Task: estimate the r2SCAN meta-GGA result for ScMoNi<sub>6</sub> (Pmm2).
Answer: E<sub>form</sub> -0.2 eV atom⁻¹

Task: estimate the HSE06 hybrid DFT result for Ca<sub>2</sub>CdSb<sub>2</sub> (Cmc2<sub>1</sub>).
Answer: net spin moment 0.0 μB/atom

Task: estimate the r2SCAN meta-GGA result for CsLaTa2O7 (P4/mmm).
Answer: shear modulus G 48 GPa and elastic modulus (E) 122 GPa

Q: What does r2SCAN+rVV10 give for hexagonal Bi<sub>2</sub>Ge<sub>2</sub>Te<sub>5</sub>?
A: The crystallographic density D<sub>x</sub> is 7.14 g cm⁻³ and the E<sub>coh</sub> is 3.01 eV atom⁻¹.
In experiments on it, the density is 7.28 g/cm³ (trigonal, 87 K, calculated from lattice parameters).

Task: estimate the r2SCAN+U result for Fe<sub>8</sub>Si<sub>3</sub>O<sub>16</sub> (P1).
Answer: largest atomic magnetic moment 3.93 μB, net magnetization 1.09 T and energy advantage of parallel spin alignment over the best alternative arrangement -87 meV per magnetic atom

Q: What does r2SCAN+rVV10 give for orthorhombic RbLi2Bi (Pmmn, No. 59)?
A: The atomic volume is 31 A^3/atom.

Task: estimate the HSE06 with spin-orbit coupling result for PdTe<sub>2</sub>Cl<sub>6</sub> (P-1).
Answer: calculated band gap 2.0 eV

Q: What does DFT (PBE) give for RbNdTe2 (R-3m)?
A: The E<sub>form</sub> is -1.4 eV atom⁻¹.

Task: estimate the r2SCAN meta-GGA result for Na<sub>2</sub>IrO<sub>3</sub> (C2/m) (remark: the magnetic order is undecided).
Answer: largest atomic magnetic moment 0.45 μB, net magnetization 0.00 T, absolute value of the spin polarization at E<sub>F</sub> 0.0 % and energy advantage of parallel spin alignment over the best alternative arrangement -1 meV per magnetic atom
As measured, it has an ordered moment of 0.22 μB (for Ir, zigzag order, neutron diffraction).

Task: estimate the r2SCAN+rVV10 result for PbYF5 (P21/m).
Answer: atomic volume 13 A^3/atom

Q: What does G0W0 with the Bethe-Salpeter equation (from r2SCAN) give for H<sub>2</sub>SiO<sub>2</sub> (Im-3)?
A: The calculated optical gap E<sub>opt</sub> from G_0W_0 plus the Bethe-Salpeter equation is 9.04 eV, the G0W0-BSE energy of the first direct exciton is 9.04 eV and the calculated exciton binding energy E<sub>b</sub> accounted for in the optical band gap is 1.72 eV.

Q: What does r2SCAN+rVV10 give for NbSCl<sub>3</sub> (C2/c)?
A: The atomic volume is 24 A^3/atom.

Task: estimate the HSE06 hybrid DFT result for Ag<sub>3</sub>TaTe<sub>4</sub> (P-43m).
Answer: calculated minimum vertical gap between the valence and conduction bands 2.28 eV

Q: What does r2SCANh give for BaCu<sub>2</sub>Se<sub>2</sub> (I4/mmm)?
A: The E<sub>form</sub> is -1.1 eV atom⁻¹.

Q: What does r2SCAN meta-GGA give for Li<sub>2</sub>BaMg<sub>2</sub>Si<sub>2</sub> (R-3m)?
A: The crystallographic density D<sub>x</sub> is 2.70 g cm⁻³, the decomposition energy (negative if stable) is -6 meV per atom, the E<sub>coh</sub> is 2.93 eV atom⁻¹ and the electronic DOS g(E<sub>F</sub>) is 0.06 per eV per atom.

Q: What does r2SCAN+U give for CsFeO<sub>2</sub> (P2<sub>1</sub>2<sub>1</sub>2<sub>1</sub>)?
A: The largest atomic magnetic moment is 3.67 μB, the net magnetization is 0.00 T and the energy advantage of parallel spin alignment over the best alternative arrangement is -349.2 meV per magnetic atom.
In the lab, CsFeO2 (Pbca) shows an ordered moment of 3.9 μB (for Fe, neutron powder diffraction).

Task: estimate the r2SCAN+U result for pyrochlore Lu<sub>2</sub>V<sub>2</sub>O<sub>7</sub> (Fd-3m).
Answer: largest atomic magnetic moment 0.84 μB and net magnetization 0.19 T
Measurements on Lu2V2O7 (Fd-3m) find an ordered moment of 0.97 μB (powder, for V, 5 K, SQUID saturation moment per V) and a saturation moment per atom of 0.169 μB (pyrochlore, 4.2 K).

Q: What does r2SCAN+U give for Sr2Co2O5 (Pm)?
A: The E<sub>form</sub> is -2.1 eV atom⁻¹.

Task: estimate the r2SCAN meta-GGA result for cubic spinel LiRh<sub>2</sub>O<sub>4</sub>.
Answer: largest atomic magnetic moment 0.28 μB, net magnetization 0.15 T and absolute value of the spin polarization at E<sub>F</sub> 96 %

Q: What does r2SCAN meta-GGA give for CeHfF<sub>7</sub> (P2<sub>1</sub>)?
A: The bulk modulus K is 47 GPa.

Q: What does r2SCAN meta-GGA give for PdHfS<sub>3</sub> (C2/m)?
A: The crystallographic density D<sub>x</sub> is 5.93 g cm⁻³, the decomposition energy (negative if stable) is 145 meV per atom, the E<sub>coh</sub> is 4.99 eV atom⁻¹ and the electronic DOS g(E<sub>F</sub>) is 0.20 per eV per atom.

Q: What does r2SCAN meta-GGA give for Ni<sub>2</sub>CuZn (P4/mmm)?
A: The atomic volume is 11 A^3/atom.

Task: estimate the r2SCAN+rVV10 result for Cs2Al2SiAs4 (P42/mcm).
Answer: atomic volume 28 A^3/atom

Q: What does r2SCAN+U give for orthorhombic LaFeO<sub>3</sub> (Pnma)?
A: The crystallographic density D<sub>x</sub> is 6.60 g cm⁻³.
In experiments on LaFeO3 (Pnma), the density is 6.63 g/cm³ (orthorhombic).